Relaxed structures from a DFT study of interstitial B in Sb2Se3 (Pnma)

They can include metastable forms and reference structures, such as a clean host or a free molecule. Learned potentials proposed many of the starting structures, and made any amorphous part.

A periodic cell (BSb24Se36, charge +2, net moment 1 μB), relaxed in HSE06:
61
Lattice="0 0 -11.609 0 -11.9659 0 -12.0115 0 0" pbc="T T T"
Sb -3.983 -8.959 -11.217
Sb -4.306 -4.981 -11.197
Sb -4.303 -0.984 -11.197
Se -10.55 -5.003 -10.928
Se -10.536 -1.042 -10.934
Se -10.377 -9.016 -10.847
Se -6.641 -4.996 -10.128
Se -6.636 -1.001 -10.124
Se -7.07 -8.989 -9.901
Sb -11.72 -11.058 -9.552
Sb -11.718 -3.013 -9.59
Sb -11.737 -6.945 -9.528
Se -3.505 -10.933 -9.402
Se -3.494 -7.004 -9.402
Se -3.475 -2.996 -9.412
B -9.023 -8.986 -9.289
Se -9.454 -10.735 -8.191
Se -9.451 -7.242 -8.211
Se -9.531 -2.999 -8.053
Sb -5.63 -10.939 -7.786
Sb -5.617 -6.96 -7.778
Sb -5.568 -2.974 -7.811
Se -0.532 -5.066 -7.379
Se -0.543 -0.928 -7.367
Se -0.646 -8.965 -7.23
Se -4.477 -8.953 -6.436
Se -4.446 -4.961 -6.429
Se -4.462 -0.977 -6.431
Sb -10.27 -4.856 -6.174
Sb -10.277 -1.124 -6.193
Sb -10.344 -8.981 -6.057
Sb -1.736 -10.959 -5.431
Sb -1.737 -6.943 -5.431
Sb -1.803 -2.966 -5.277
Se -7.548 -11.002 -5.188
Se -7.542 -7.029 -5.197
Se -7.541 -3.032 -5.19
Se -11.248 -2.993 -4.477
Se -11.376 -10.975 -4.357
Se -11.372 -6.954 -4.363
Sb -6.42 -9.013 -3.815
Sb -6.426 -5.044 -3.807
Sb -6.418 -1.018 -3.822
Se -2.494 -8.957 -3.645
Se -2.354 -4.913 -3.571
Se -2.354 -1.028 -3.568
Se -8.537 -8.991 -2.233
Se -8.554 -4.997 -2.233
Se -8.541 -1.018 -2.235
Sb -0.375 -8.929 -2.149
Sb -0.253 -4.92 -1.806
Sb -0.24 -0.995 -1.814
Se -5.38 -10.946 -1.461
Se -5.399 -7.019 -1.46
Se -5.383 -3 -1.496
Se -1.452 -10.908 -0.666
Se -1.502 -6.957 -0.693
Se -1.542 -2.946 -0.596
Sb -7.739 -11.004 -0.455
Sb -7.753 -6.996 -0.447
Sb -7.725 -3.012 -0.444

A periodic cell (BSb24Se36, charge +1), relaxed in HSE06:
61
Lattice="0 0 -11.609 0 -11.9659 0 -12.0115 0 0" pbc="T T T"
Sb -4.234 -4.95 -11.257
Sb -4.248 -8.95 -11.229
Sb -4.247 -0.966 -11.23
Se -10.421 -1.016 -10.954
Se -10.42 -8.98 -10.938
Se -10.461 -5.002 -10.882
Se -6.603 -8.951 -10.187
Se -6.586 -4.977 -10.218
Se -6.59 -0.989 -10.163
Sb -11.662 -6.999 -9.659
Sb -11.647 -2.99 -9.652
Sb -11.566 -10.983 -9.612
Se -3.464 -6.941 -9.469
Se -3.458 -2.994 -9.463
Se -3.454 -10.937 -9.441
Se -9.458 -10.974 -7.988
Se -9.609 -7.017 -7.976
Se -9.593 -2.929 -7.978
Sb -5.601 -10.923 -7.902
Sb -5.578 -6.886 -7.886
Sb -5.585 -2.994 -7.9
Se -0.656 -4.962 -7.219
Se -0.618 -9.241 -7.017
Se -0.626 -0.707 -7.007
Se -4.499 -8.885 -6.505
Se -4.446 -4.941 -6.478
Se -4.486 -0.983 -6.533
Sb -10.286 -4.979 -6.225
Sb -10.155 -9.011 -6.15
Sb -10.165 -0.965 -6.127
B -0.84 -10.95 -5.849
Sb -1.702 -6.969 -5.284
Sb -1.708 -2.945 -5.306
Se -7.484 -10.99 -5.233
Se -7.51 -7.008 -5.219
Se -7.494 -3.003 -5.233
Sb -2.918 -10.916 -4.878
Se -11.428 -10.957 -4.402
Se -11.329 -6.975 -4.305
Se -11.351 -2.961 -4.292
Sb -6.357 -8.996 -3.866
Sb -6.39 -5.006 -3.862
Sb -6.372 -1.015 -3.857
Se -2.431 -4.958 -3.535
Se -2.549 -1.084 -3.352
Se -2.524 -8.809 -3.333
Se -8.49 -8.985 -2.277
Se -8.52 -4.973 -2.272
Se -8.488 -0.995 -2.269
Sb -0.254 -4.944 -2.029
Sb -0.271 -0.919 -1.975
Sb -0.231 -8.956 -1.946
Se -5.36 -6.985 -1.564
Se -5.345 -10.971 -1.523
Se -5.351 -2.958 -1.541
Se -1.403 -2.953 -0.653
Se -1.433 -10.912 -0.604
Se -1.394 -6.947 -0.641
Sb -7.694 -10.971 -0.491
Sb -7.698 -6.99 -0.513
Sb -7.698 -3.003 -0.499

A periodic cell (BSb24Se36, net moment 1 μB), relaxed in HSE06 with forces of up to 0.13 eV/Å left:
61
Lattice="0 0 -11.609 0 -11.9659 0 -12.0115 0 0" pbc="T T T"
Sb -4.328 -8.957 -11.171
Sb -4.295 -1.053 -11.177
Se -10.626 -8.916 -11.092
Se -10.565 -0.926 -11.081
Sb -4.273 -4.989 -11.046
Se -10.503 -4.933 -11.009
B -1.621 -10.959 -10.567
Se -6.652 -9.03 -10.064
Se -6.659 -5.03 -10.081
Se -6.64 -1.014 -10.091
Sb -11.669 -6.94 -9.696
Sb -11.657 -2.899 -9.725
Se -3.303 -10.995 -9.534
Sb -11.694 -10.906 -9.526
Se -3.515 -7.008 -9.326
Se -3.501 -3.002 -9.332
Se -9.519 -6.909 -8.113
Se -9.516 -2.884 -8.112
Se -9.049 -10.812 -7.89
Sb -5.658 -6.973 -7.745
Sb -5.631 -2.977 -7.705
Sb -6.149 -10.957 -7.262
Se -0.541 -8.914 -7.347
Se -0.62 -4.893 -7.335
Se -0.532 -0.86 -7.341
Se -4.563 -8.982 -6.415
Se -4.486 -4.982 -6.408
Se -4.499 -1.011 -6.377
Sb -10.157 -8.894 -6.312
Sb -10.277 -4.879 -6.323
Sb -10.16 -0.866 -6.317
Sb -1.65 -10.835 -5.414
Sb -1.698 -6.838 -5.43
Sb -1.699 -2.852 -5.436
Se -7.538 -7.043 -5.107
Se -7.536 -3.039 -5.103
Se -7.458 -11.082 -4.939
Se -11.355 -2.891 -4.379
Se -11.327 -10.875 -4.341
Se -11.382 -6.862 -4.341
Sb -6.44 -5.044 -3.765
Se -2.477 -8.848 -3.654
Se -2.47 -4.854 -3.661
Sb -6.255 -1.171 -3.666
Sb -6.316 -8.919 -3.61
Se -2.439 -0.913 -3.643
Se -8.516 -9.02 -2.18
Se -8.545 -5.027 -2.17
Se -8.457 -1.045 -2.19
Sb -0.331 -8.736 -2.079
Sb -0.363 -4.851 -2.061
Sb -0.29 -0.97 -2.07
Se -5.446 -7.009 -1.453
Se -5.423 -10.992 -1.429
Se -5.414 -3.074 -1.418
Se -1.774 -10.882 -0.907
Se -1.557 -6.82 -0.731
Se -1.532 -2.869 -0.69
Sb -7.796 -7.051 -0.356
Sb -7.771 -3.049 -0.358
Sb -7.764 -11.054 -0.333

A periodic cell (BSb24Se36, charge -1), relaxed in HSE06 with forces of up to 0.10 eV/Å left:
61
Lattice="0 0 -11.609 0 -11.9659 0 -12.0115 0 0" pbc="T T T"
Sb -4.268 -4.935 -11.297
Sb -4.288 -1.02 -11.273
Se -10.231 -8.919 -11.174
Sb -4.19 -8.945 -11.183
Se -10.389 -1.064 -11.114
Se -10.373 -4.894 -11.005
Se -6.579 -8.967 -10.198
Se -6.618 -4.992 -10.241
Se -6.611 -0.992 -10.156
Sb -11.913 -7.404 -9.858
Sb -11.602 -2.956 -9.886
Sb -11.883 -10.431 -9.849
Se -3.47 -6.943 -9.456
Se -3.48 -3.006 -9.469
Se -3.458 -10.949 -9.443
Se -9.583 -10.878 -8.02
Se -9.761 -7.112 -8.002
Se -9.602 -2.916 -8.004
Sb -5.606 -10.929 -7.88
Sb -5.598 -2.995 -7.889
Sb -5.598 -6.897 -7.845
Se -0.736 -4.947 -7.148
Se -0.682 -0.668 -6.894
Se -0.677 -9.265 -6.771
Se -4.456 -1.001 -6.563
Se -4.46 -8.887 -6.53
Se -4.41 -4.946 -6.5
Sb -10.328 -5.002 -6.295
Sb -10.17 -0.937 -6.258
Sb -10.141 -9.025 -6.182
B -0.855 -10.98 -5.643
Se -7.43 -11.016 -5.225
Se -7.456 -7.005 -5.219
Sb -1.69 -6.88 -5.223
Se -7.458 -3.021 -5.225
Sb -1.667 -2.938 -5.205
Sb -2.942 -10.975 -4.731
Se -11.293 -2.965 -4.262
Se -11.427 -11.01 -4.209
Se -11.334 -6.919 -4.205
Sb -6.286 -9.023 -3.903
Sb -6.336 -5 -3.853
Sb -6.311 -1.046 -3.838
Se -2.4 -4.936 -3.422
Se -2.551 -8.827 -3.279
Se -2.547 -1.088 -3.206
Se -8.427 -8.993 -2.328
Se -8.489 -4.987 -2.3
Se -8.46 -0.998 -2.307
Sb -0.169 -8.963 -2.14
Sb -0.147 -4.929 -1.878
Sb -0.138 -0.966 -1.847
Se -5.326 -6.983 -1.577
Se -5.334 -10.985 -1.545
Se -5.391 -2.971 -1.522
Se -1.396 -7 -0.664
Se -1.379 -10.842 -0.609
Se -1.446 -2.979 -0.603
Sb -7.686 -10.976 -0.509
Sb -7.662 -6.992 -0.516
Sb -7.843 -3.015 -0.475

A periodic cell (BSb24Se36, charge +3), relaxed in DD-RSH-CAM:
61
Lattice="0 0 -11.609 0 -11.9659 0 -12.0115 0 0" pbc="T T T"
Sb -4.317 -8.96 -11.385
Sb -4.283 -4.856 -11.269
Sb -4.277 -1.117 -11.274
Se -10.502 -9.006 -11.012
Se -10.463 -5.036 -10.983
Se -10.437 -1.007 -10.995
Se -6.632 -8.965 -10.195
Se -6.566 -5.023 -10.089
Se -6.543 -0.916 -10.055
Sb -11.702 -10.98 -9.701
Sb -11.72 -7.033 -9.677
Sb -11.59 -3.016 -9.624
Se -3.468 -2.984 -9.42
Se -3.379 -7.203 -9.275
Se -3.387 -10.702 -9.248
B -2.981 -8.958 -8.165
Se -9.47 -3.012 -8.067
Se -9.594 -10.889 -7.992
Se -9.624 -7.126 -7.994
Sb -5.676 -11.007 -7.902
Sb -5.648 -6.863 -7.883
Sb -5.642 -2.951 -7.83
Se -1.029 -8.96 -7.554
Se -0.611 -4.976 -7.313
Se -0.617 -1.006 -7.315
Se -4.334 -8.918 -6.606
Se -4.467 -4.928 -6.487
Se -4.483 -0.967 -6.497
Sb -10.262 -5.031 -6.27
Sb -10.266 -1.042 -6.273
Sb -9.869 -9.035 -6.039
Sb -1.739 -10.955 -5.425
Sb -1.733 -6.957 -5.404
Sb -1.674 -2.976 -5.419
Se -7.51 -3.025 -5.251
Se -7.45 -10.947 -5.182
Se -7.402 -7.047 -5.208
Se -11.346 -10.888 -4.467
Se -11.332 -7.083 -4.46
Se -11.341 -3 -4.345
Sb -6.28 -4.999 -3.983
Sb -6.31 -1.032 -3.97
Sb -6.349 -9.003 -3.633
Se -2.486 -8.969 -3.609
Se -2.439 -4.993 -3.602
Se -2.453 -0.96 -3.619
Se -8.411 -4.944 -2.269
Se -8.417 -1.036 -2.264
Se -8.519 -8.976 -2.204
Sb -0.368 -8.949 -2.001
Sb -0.32 -4.974 -2.009
Sb -0.335 -0.962 -2.02
Se -5.368 -10.987 -1.496
Se -5.375 -6.954 -1.501
Se -5.259 -2.978 -1.395
Se -1.526 -6.947 -0.662
Se -1.479 -2.957 -0.684
Se -1.515 -10.938 -0.643
Sb -7.817 -3.004 -0.545
Sb -7.743 -10.975 -0.387
Sb -7.742 -6.972 -0.385

A periodic cell (BSb24Se36, charge +2, net moment 1 μB), relaxed in DD-RSH-CAM:
61
Lattice="0 0 -11.609 0 -11.9659 0 -12.0115 0 0" pbc="T T T"
Sb -3.962 -8.96 -11.232
Sb -4.301 -4.981 -11.196
Sb -4.297 -0.985 -11.194
Se -10.372 -9.017 -10.852
Se -10.548 -5.007 -10.931
Se -10.531 -1.041 -10.938
Se -6.645 -4.997 -10.122
Se -6.64 -1 -10.117
Se -7.061 -8.989 -9.9
Sb -11.731 -11.052 -9.558
Sb -11.728 -3.013 -9.592
Sb -11.751 -6.954 -9.532
Se -3.505 -10.929 -9.397
Se -3.494 -7.009 -9.399
Se -3.47 -2.997 -9.402
B -9.019 -8.986 -9.289
Se -9.453 -10.737 -8.191
Se -9.452 -7.24 -8.211
Se -9.524 -2.999 -8.061
Sb -5.644 -10.939 -7.779
Sb -5.631 -6.959 -7.769
Sb -5.581 -2.974 -7.807
Se -0.541 -5.062 -7.385
Se -0.551 -0.932 -7.372
Se -0.649 -8.965 -7.239
Se -4.478 -8.953 -6.427
Se -4.447 -4.961 -6.421
Se -4.464 -0.977 -6.422
Sb -10.266 -4.857 -6.176
Sb -10.272 -1.123 -6.195
Sb -10.337 -8.981 -6.061
Sb -1.743 -10.962 -5.429
Sb -1.743 -6.939 -5.43
Sb -1.807 -2.966 -5.278
Se -7.549 -11.006 -5.194
Se -7.543 -7.029 -5.204
Se -7.54 -3.033 -5.196
Se -11.245 -2.993 -4.466
Se -11.374 -10.978 -4.351
Se -11.37 -6.951 -4.357
Sb -6.41 -9.015 -3.82
Sb -6.413 -5.044 -3.811
Sb -6.402 -1.019 -3.827
Se -2.496 -8.956 -3.638
Se -2.362 -4.916 -3.563
Se -2.361 -1.026 -3.56
Se -8.546 -8.99 -2.245
Sb -0.363 -8.928 -2.154
Se -8.559 -4.998 -2.242
Se -8.544 -1.015 -2.244
Sb -0.244 -4.915 -1.799
Sb -0.229 -0.996 -1.807
Se -5.373 -10.944 -1.47
Se -5.396 -7.02 -1.467
Se -5.381 -3 -1.502
Se -1.45 -10.895 -0.655
Se -1.5 -6.964 -0.685
Se -1.545 -2.943 -0.585
Sb -7.743 -11.003 -0.461
Sb -7.761 -6.994 -0.452
Sb -7.733 -3.011 -0.443

A periodic cell (BSb24Se36, charge +1), relaxed in DD-RSH-CAM:
61
Lattice="0 0 -11.609 0 -11.9659 0 -12.0115 0 0" pbc="T T T"
Sb -4.226 -4.951 -11.261
Sb -4.242 -8.951 -11.232
Sb -4.241 -0.967 -11.233
Se -10.418 -1.017 -10.961
Se -10.415 -8.982 -10.943
Se -10.457 -5.003 -10.888
Se -6.603 -8.95 -10.176
Se -6.584 -4.977 -10.209
Se -6.589 -0.99 -10.153
Sb -11.673 -7 -9.67
Sb -11.657 -2.991 -9.663
Sb -11.578 -10.984 -9.621
Se -3.463 -6.942 -9.461
Se -3.458 -2.995 -9.454
Se -3.452 -10.937 -9.433
Se -9.462 -10.974 -7.994
Se -9.609 -7.015 -7.985
Se -9.593 -2.93 -7.987
Sb -5.612 -10.922 -7.896
Sb -5.588 -6.885 -7.876
Sb -5.595 -2.993 -7.89
Se -0.655 -4.962 -7.231
Se -0.619 -9.243 -7.023
Se -0.627 -0.705 -7.013
Se -4.496 -8.886 -6.497
Se -4.44 -4.941 -6.468
Se -4.482 -0.979 -6.525
Sb -10.281 -4.979 -6.222
Sb -10.148 -9.006 -6.149
Sb -10.157 -0.969 -6.127
B -0.836 -10.951 -5.852
Sb -1.709 -6.97 -5.288
Sb -1.714 -2.943 -5.309
Se -7.49 -10.991 -5.242
Se -7.513 -7.009 -5.229
Se -7.495 -3.004 -5.242
Sb -2.92 -10.915 -4.875
Se -11.428 -10.958 -4.4
Se -11.33 -6.974 -4.295
Se -11.351 -2.962 -4.282
Sb -6.347 -8.998 -3.876
Sb -6.38 -5.007 -3.872
Sb -6.363 -1.015 -3.867
Se -2.428 -4.958 -3.529
Se -2.521 -8.806 -3.323
Se -2.547 -1.085 -3.342
Se -8.492 -8.985 -2.286
Se -8.523 -4.973 -2.28
Se -8.491 -0.995 -2.276
Sb -0.243 -4.944 -2.019
Sb -0.26 -0.92 -1.964
Sb -0.219 -8.953 -1.935
Se -5.362 -6.985 -1.575
Se -5.353 -2.958 -1.551
Se -5.347 -10.972 -1.533
Se -1.435 -10.91 -0.596
Se -1.402 -6.946 -0.633
Se -1.41 -2.954 -0.644
Sb -7.701 -10.97 -0.487
Sb -7.705 -6.989 -0.51
Sb -7.706 -3.002 -0.496

A periodic cell (BSb24Se36, net moment 1 μB), relaxed in DD-RSH-CAM with forces of up to 0.10 eV/Å left:
61
Lattice="0 0 -11.609 0 -11.9659 0 -12.0115 0 0" pbc="T T T"
Sb -4.326 -8.952 -11.175
Sb -4.293 -1.06 -11.181
Se -10.624 -8.918 -11.097
Se -10.564 -0.924 -11.085
Sb -4.268 -4.99 -11.044
Se -10.505 -4.935 -11.016
B -1.616 -10.957 -10.561
Se -6.657 -9.028 -10.06
Se -6.663 -5.031 -10.073
Se -6.646 -1.017 -10.085
Sb -11.686 -6.939 -9.696
Sb -11.672 -2.899 -9.727
Se -3.293 -10.996 -9.523
Sb -11.676 -10.903 -9.511
Se -3.505 -7.011 -9.321
Se -3.491 -3 -9.328
Se -9.513 -6.91 -8.121
Se -9.509 -2.883 -8.119
Se -9.048 -10.81 -7.902
Sb -5.665 -6.974 -7.741
Sb -5.638 -2.976 -7.703
Se -0.546 -8.917 -7.354
Sb -6.155 -10.956 -7.274
Se -0.626 -4.892 -7.342
Se -0.538 -0.858 -7.345
Se -4.56 -8.984 -6.408
Se -4.487 -4.982 -6.397
Se -4.497 -1.012 -6.367
Sb -10.154 -8.885 -6.306
Sb -10.271 -4.879 -6.327
Sb -10.156 -0.872 -6.314
Sb -1.66 -10.836 -5.411
Sb -1.707 -6.839 -5.431
Sb -1.709 -2.854 -5.436
Se -7.54 -7.048 -5.119
Se -7.537 -3.039 -5.114
Se -7.471 -11.085 -4.938
Se -11.349 -2.891 -4.379
Se -11.323 -10.874 -4.336
Se -11.376 -6.862 -4.341
Sb -6.434 -5.045 -3.77
Se -2.476 -4.853 -3.652
Sb -6.245 -1.169 -3.67
Sb -6.31 -8.924 -3.613
Se -2.485 -8.846 -3.649
Se -2.445 -0.913 -3.635
Se -8.525 -9.02 -2.186
Se -8.554 -5.026 -2.177
Se -8.463 -1.046 -2.195
Sb -0.317 -8.736 -2.08
Sb -0.349 -4.849 -2.058
Sb -0.274 -0.968 -2.072
Se -5.44 -7.007 -1.457
Se -5.421 -10.99 -1.436
Se -5.408 -3.077 -1.421
Se -1.777 -10.881 -0.902
Se -1.554 -6.819 -0.723
Se -1.53 -2.863 -0.68
Sb -7.803 -7.049 -0.356
Sb -7.777 -3.049 -0.357
Sb -7.773 -11.052 -0.335

A periodic cell (BSb24Se36, charge -1), relaxed in DD-RSH-CAM:
61
Lattice="0 0 -11.609 0 -11.9659 0 -12.0115 0 0" pbc="T T T"
Sb -4.263 -4.937 -11.296
Sb -4.282 -1.019 -11.269
Se -10.239 -8.919 -11.172
Sb -4.184 -8.946 -11.184
Se -10.391 -1.062 -11.111
Se -10.38 -4.905 -11
Se -6.583 -8.967 -10.19
Se -6.62 -4.993 -10.234
Se -6.615 -0.995 -10.147
Sb -11.927 -7.389 -9.853
Sb -11.615 -2.959 -9.88
Sb -11.896 -10.445 -9.849
Se -3.465 -6.943 -9.45
Se -3.473 -3.005 -9.462
Se -3.453 -10.951 -9.437
Se -9.576 -10.881 -8.027
Se -9.749 -7.106 -8.011
Se -9.593 -2.916 -8.01
Sb -5.619 -10.928 -7.877
Sb -5.606 -2.994 -7.884
Sb -5.608 -6.895 -7.838
Se -0.734 -4.948 -7.158
Se -0.684 -0.666 -6.898
Se -0.679 -9.263 -6.779
Se -4.455 -0.997 -6.552
Se -4.46 -8.887 -6.521
Se -4.408 -4.944 -6.488
Sb -10.322 -4.999 -6.292
Sb -10.163 -0.94 -6.254
Sb -10.133 -9.02 -6.184
B -0.854 -10.978 -5.649
Se -7.434 -11.018 -5.234
Se -7.457 -7.008 -5.229
Sb -1.695 -6.883 -5.225
Se -7.458 -3.022 -5.234
Sb -1.674 -2.938 -5.214
Sb -2.949 -10.972 -4.731
Se -11.292 -2.964 -4.264
Se -11.425 -11.007 -4.213
Se -11.327 -6.921 -4.203
Sb -6.277 -9.027 -3.907
Sb -6.326 -5.002 -3.858
Sb -6.304 -1.045 -3.84
Se -2.403 -4.934 -3.42
Se -2.546 -8.821 -3.274
Se -2.549 -1.093 -3.205
Se -8.436 -8.992 -2.334
Se -8.497 -4.988 -2.307
Se -8.468 -0.997 -2.312
Sb -0.153 -8.959 -2.134
Sb -0.134 -4.927 -1.883
Sb -0.129 -0.97 -1.851
Se -5.324 -6.985 -1.583
Se -5.334 -10.984 -1.549
Se -5.388 -2.971 -1.531
Se -1.396 -7 -0.658
Se -1.382 -10.841 -0.608
Se -1.445 -2.979 -0.596
Sb -7.695 -10.973 -0.506
Sb -7.669 -6.993 -0.516
Sb -7.849 -3.015 -0.475

A periodic cell (BSb24Se36, charge +3), relaxed in HSE06:
61
Lattice="0 0 -11.609 0 -11.9659 0 -12.0115 0 0" pbc="T T T"
Sb -3.843 -8.923 -11.414
Sb -4.266 -4.945 -11.141
Sb -4.27 -0.956 -11.146
Se -10.499 -5.017 -10.892
Se -10.482 -1.057 -10.904
Se -10.357 -9.025 -10.803
Se -6.618 -4.967 -10.094
Se -6.616 -1.01 -10.089
Se -7.063 -8.993 -9.838
Sb -11.673 -3.028 -9.575
Sb -11.679 -11.077 -9.536
Sb -11.702 -6.938 -9.499
Se -3.59 -10.82 -9.441
Se -3.573 -7.084 -9.443
Se -3.44 -2.981 -9.359
B -9.012 -8.994 -9.235
Se -9.439 -7.258 -8.155
Se -9.442 -10.741 -8.141
Se -9.5 -3.002 -8
Sb -5.54 -2.972 -7.783
Sb -5.665 -10.92 -7.743
Sb -5.656 -6.975 -7.724
Se -0.526 -5.075 -7.338
Se -0.547 -0.938 -7.317
Se -0.63 -8.979 -7.197
Se -4.49 -8.951 -6.394
Se -4.42 -4.989 -6.427
Se -4.44 -0.955 -6.427
Sb -10.284 -1.13 -6.153
Sb -10.273 -4.858 -6.14
Sb -10.333 -8.991 -6.012
Sb -1.724 -10.967 -5.419
Sb -1.724 -6.977 -5.415
Sb -1.8 -2.977 -5.256
Se -7.533 -10.999 -5.15
Se -7.525 -7.015 -5.167
Se -7.487 -3.023 -5.122
Se -11.253 -3.001 -4.423
Se -11.372 -10.995 -4.318
Se -11.366 -6.958 -4.325
Sb -6.405 -9.001 -3.8
Sb -6.382 -5.026 -3.79
Sb -6.366 -1.01 -3.799
Se -2.47 -8.967 -3.602
Se -2.367 -4.93 -3.548
Se -2.36 -1.039 -3.545
Se -8.509 -8.973 -2.183
Sb -0.311 -8.942 -2.17
Se -8.486 -5.021 -2.187
Se -8.469 -0.97 -2.194
Sb -0.282 -4.929 -1.827
Sb -0.253 -1.003 -1.823
Se -5.349 -2.989 -1.466
Se -5.341 -10.861 -1.322
Se -5.358 -7.084 -1.321
Se -1.438 -6.982 -0.66
Se -1.387 -10.912 -0.641
Se -1.518 -2.956 -0.561
Sb -7.744 -10.984 -0.379
Sb -7.756 -6.991 -0.367
Sb -7.681 -3.004 -0.385

A periodic cell (BSb24Se36, charge +3), relaxed in DD-RSH-CAM:
61
Lattice="0 0 -11.609 0 -11.9659 0 -12.0115 0 0" pbc="T T T"
Sb -3.84 -8.925 -11.41
Sb -4.261 -4.947 -11.143
Sb -4.264 -0.958 -11.146
Se -10.499 -5.022 -10.896
Se -10.48 -1.059 -10.909
Se -10.353 -9.027 -10.804
Se -6.62 -4.969 -10.092
Se -6.617 -1.007 -10.085
Se -7.057 -8.993 -9.835
Sb -11.684 -3.03 -9.577
Sb -11.687 -11.075 -9.537
Sb -11.714 -6.945 -9.5
Se -3.581 -10.824 -9.435
Se -3.567 -7.082 -9.438
Se -3.43 -2.982 -9.352
B -9.009 -8.993 -9.235
Se -9.436 -7.255 -8.153
Se -9.437 -10.744 -8.139
Se -9.497 -3.003 -8.004
Sb -5.548 -2.971 -7.785
Sb -5.673 -10.921 -7.738
Sb -5.665 -6.973 -7.717
Se -0.532 -5.071 -7.337
Se -0.553 -0.942 -7.316
Se -0.632 -8.98 -7.203
Se -4.488 -8.949 -6.386
Se -4.421 -4.985 -6.415
Se -4.442 -0.956 -6.416
Sb -10.279 -1.129 -6.151
Sb -10.268 -4.859 -6.138
Sb -10.327 -8.991 -6.018
Sb -1.733 -10.97 -5.416
Sb -1.733 -6.973 -5.414
Sb -1.805 -2.977 -5.259
Se -7.533 -11.002 -5.156
Se -7.525 -7.016 -5.174
Se -7.489 -3.023 -5.131
Se -11.252 -3.001 -4.415
Se -11.372 -10.996 -4.314
Se -11.366 -6.958 -4.322
Sb -6.395 -9.002 -3.803
Sb -6.372 -5.025 -3.794
Sb -6.355 -1.013 -3.804
Se -2.475 -8.966 -3.597
Se -2.373 -4.933 -3.543
Se -2.366 -1.036 -3.54
Se -8.517 -8.971 -2.193
Sb -0.302 -8.941 -2.175
Se -8.495 -5.017 -2.194
Se -8.476 -0.969 -2.202
Sb -0.271 -4.929 -1.824
Sb -0.243 -1.001 -1.819
Se -5.347 -2.989 -1.475
Se -5.338 -10.869 -1.335
Se -5.358 -7.075 -1.333
Se -1.437 -6.984 -0.651
Se -1.384 -10.905 -0.629
Se -1.519 -2.954 -0.555
Sb -7.747 -10.984 -0.387
Sb -7.761 -6.987 -0.375
Sb -7.686 -3.002 -0.388

A periodic cell (BSb24Se36, charge +2, atomic moments summing to 0.5 μB), relaxed in r2SCAN+rVV10:
61
Lattice="0 0 -11.609 0 -11.9659 0 -12.0115 0 0" pbc="T T T"
Sb -4.316 -8.971 -11.347
Sb -4.276 -4.873 -11.214
Sb -4.27 -1.115 -11.226
Se -10.488 -9.003 -10.981
Se -10.48 -5.018 -10.971
Se -10.462 -1.029 -10.98
Se -6.656 -8.977 -10.158
Se -6.586 -5.033 -10.028
Se -6.569 -0.927 -10.003
Sb -11.692 -10.988 -9.649
Sb -11.713 -7.018 -9.637
Sb -11.65 -3.011 -9.607
Se -3.477 -2.993 -9.344
Se -3.402 -10.718 -9.178
Se -3.396 -7.208 -9.208
B -2.998 -8.963 -8.107
Se -9.514 -10.953 -8.045
Se -9.538 -7.02 -8.045
Se -9.505 -2.994 -8.039
Sb -5.747 -10.986 -7.866
Sb -5.724 -6.897 -7.85
Sb -5.708 -2.967 -7.812
Se -1.045 -8.965 -7.481
Se -0.647 -4.982 -7.28
Se -0.658 -0.978 -7.285
Se -4.365 -8.924 -6.538
Se -4.504 -4.952 -6.462
Se -4.523 -0.971 -6.467
Sb -9.944 -8.992 -6.209
Sb -10.289 -5.002 -6.23
Sb -10.3 -1.002 -6.234
Sb -1.731 -2.973 -5.356
Sb -1.75 -10.953 -5.332
Sb -1.738 -6.941 -5.325
Se -7.464 -7.055 -5.171
Se -7.543 -3.045 -5.226
Se -7.508 -10.982 -5.146
Se -11.371 -10.937 -4.339
Se -11.355 -7.009 -4.339
Se -11.366 -2.988 -4.318
Sb -6.236 -5.002 -4.001
Sb -6.255 -1.058 -4.015
Sb -6.378 -9.019 -3.655
Se -2.519 -8.95 -3.534
Se -2.508 -4.955 -3.537
Se -2.517 -0.991 -3.545
Se -8.436 -4.956 -2.275
Se -8.432 -1.049 -2.271
Se -8.544 -8.986 -2.188
Sb -0.353 -8.937 -1.98
Sb -0.333 -4.959 -1.975
Sb -0.338 -0.943 -1.997
Se -5.357 -10.996 -1.47
Se -5.363 -6.967 -1.475
Se -5.25 -2.987 -1.341
Se -1.532 -10.926 -0.618
Se -1.535 -6.936 -0.621
Se -1.529 -2.94 -0.616
Sb -7.853 -3.014 -0.546
Sb -7.763 -11.012 -0.382
Sb -7.763 -6.975 -0.387
